Simulation summary

When Pb2Se3 in R-3m, No. 166 is calculated with SCAN, the DOS within ~0.2 eV of EF is 0.543 states/eV per atom. We ran PET-MAD-S 1.6 (machine-learned potential) on Cs4AuCuAs2 in C2/m, No. 12 and found that its bulk modulus is 17 GPa. We ran r2SCAN on Ir5Ni in P4/mmm, No. 123 and found that its DOS within ~0.4 eV of EF is 1.006 states/eV per atom and its largest normal-mode wavenumber at the simulation cell's Brillouin-zone center is 253.0 cm⁻¹. When Sr4CdPbP2As2 in Pm, No. 6 is calculated with PBEsol (remark: without LO-TO splitting), the highest optical phonon frequency at Γ is 302 cm⁻¹. When rhombohedral tetraaluminium tricarbide ([1-100]–[0001] shear strain: +1.12%) is calculated with r2SCAN, the energy relative to the unstrained structure is 0.522 meV per atom and the shearing stress is 1.307 GPa. We ran r2SCAN+rVV10 on GeSb2S4 in R-3m, No. 166 and found that its lowest zone-centre optic mode frequency (negative when imaginary) is -43.01 cm⁻¹. When Na2HgSiS4 in I-42m, No. 121 (uniaxially strained by -3% along [110]) is calculated with LDA, the calculated electronic band gap is 1.28 eV. When ZnZrIrNi in F-43m, No. 216 (same cell size and shape as MgZrIrNi) is calculated with rSCAN (remark: doubtful), the magnetization M is 0.07 μB/atom. When ordered Co2Ga0.5Al0.5Sn in Pmmm, No. 47 is calculated with r2SCAN, the magnetization M is 0.37 μB/atom. We ran r2SCAN+D3(BJ) on Sn2TiS2Se4 in P-3m1, No. 164 and found that its volume is 23.9 Å³/atom. When BaLaRh2Ge2 in P4mm, No. 99 is calculated with BEEF-vdW, the DOS within ~0.2 eV of EF is 0.636 states/eV per atom. When ZrTiVS6 in P3m1, No. 156 (same cell size and shape as ZrTiSnS6) is calculated with r2SCAN, the DOS within ~0.2 eV of EF is 0.332 states/eV per atom, the electron spin polarization in an energy window around EF is 91.30 % and the maximum atom-resolved spin moment is 1.353 μB. When BaCa2Sb2 in P-3m1, No. 164 is calculated with LDA (remark: without LO-TO splitting), the highest optical phonon frequency at Γ is 189 cm⁻¹. We ran HSE06 on Cs2CdO2 in I4/mmm, No. 139 (same cell size and shape as Rb2CdO2) and found that its calculated smallest direct gap is 3.208 eV. We ran optB86b-vdW on Ra3Sr3Te2O4 in P-1 (remark: doubtful: it includes the strain energy of another functional's geometry) and found that its ΔEf is -2.30 eV per atom. We ran BEEF-vdW on Ag5Au in Pmmm, No. 47 and found that its DOS within ~0.4 eV of EF is 0.267 states/eV per atom. When ordered In0.5Al0.5MoO4 in P-3m1, No. 164 ((0001) biaxial strain, ε = +0.5%) is calculated with DD-r2SCANH, the calculated electronic band gap is 5.18 eV. When τ-manganese aluminum (uniaxially strained by -0.5% along [100]) is calculated with HSE06 (remark: doubtful), the energy relative to the unstrained structure is 0.237 meV per atom and the uniaxial stress (+ tensile, − compressive) is -0.927 GPa. We ran LAK on Au3AgZn2 in P4/mmm, No. 123 and found that its DOS within ~0.4 eV of EF is 0.238 states/eV per atom. When CsYIn2Br3Cl3 in P1, No. 1 is calculated with HISS, the volume is 39.1 Å³/atom. We ran PBEsol on ordered Ba0.25Sr0.25Ca0.5O in P4/mmm, No. 123 and found that its CBM effective mass is 0.54 m_0. We ran r2SCAN on ordered W0.5Mo0.5Ge2 in C2/m, No. 12 and found that its volume is 15.0 Å³/atom. When ordered Cs0.5K0.5HBr2 in I422, No. 97 is calculated with r2SCAN, the ΔEf is -1.25 eV per atom. We ran mBJ on silver aluminium oxide in P6_3/mmc, No. 194 (uniaxially strained by +2.25% along [1-100]) and found that its calculated electronic band gap is 2.27 eV. As measured, unstrained AgAlO2 (Pna21) has a band gap of 2.95 eV (powder).